When YAl2 (Fd-3m) is calculated with revPBE+D3, the V/N is 19.4 Å^3/atom.
We ran vdW-DF3-opt2 on YbAgGe (P-62m) and found that its magnetic moment per atom is 0.00 μ_B/atom.
When olivine LFP is calculated with LAK, the spin magnetic moment μS on the iron atom is 3.44 μ_B. In experiments on it, the ordered moment is 3.8 μB (olivine, for Fe, neutron diffraction).
When indium fluoride (InF₃) (#167) is calculated with PBE0, the formation energy from the elements is -2.67 eV/atom. In the lab, it shows a formation enthalpy of -1189 kJ/mol.
We ran PBE on rutile titanium dioxide (#136) and found that its a is 4.644 Å and its lattice constant c is 2.964 Å. As measured, it has a = 4.58 Å (rutile).
When cubic cesium silver bismuth bromide is calculated with r2SCAN0, the calculated min. direct gap is 4.17 eV. In experiments on Cs2AgBiBr6 (Fm-3m), the smallest direct gap is 2.5 eV (film, optical absorption).
When B2 CdTm is calculated with PBEsol, the a is 3.632 Å. As measured, it has a = 3.663 Å (CsCl type, 298 K).
We ran LAK on CsVO3 (Pbcm) and found that its calculated min. direct gap is 3.55 eV.
We ran HLE17 on alpha-strontium metatantalate (based on the r2SCAN crystal structure) and found that its calculated min. direct gap is 3.35 eV. Measurements on it find a band gap of 4.4 eV (orthorhombic).
When Al₃CeNi₂ (#191) is calculated with r2SCANh, the formation energy from the elements is -0.66 eV/atom.
When GdIn₃ (#221) is calculated with r²SCAN, the spin magnetic moment μS on the gadolinium atom is 7.19 μ_B.
When neodymium tetraboride (NdB₄) (#127) is calculated with PET-OMat (a learned potential that was trained on PBE), at its own relaxed structure and not DFT's, the formation energy from the elements is -0.55 eV/atom. In experiments on it, the formation enthalpy is -266 kJ/mol (give or take 0.016, at 298 K).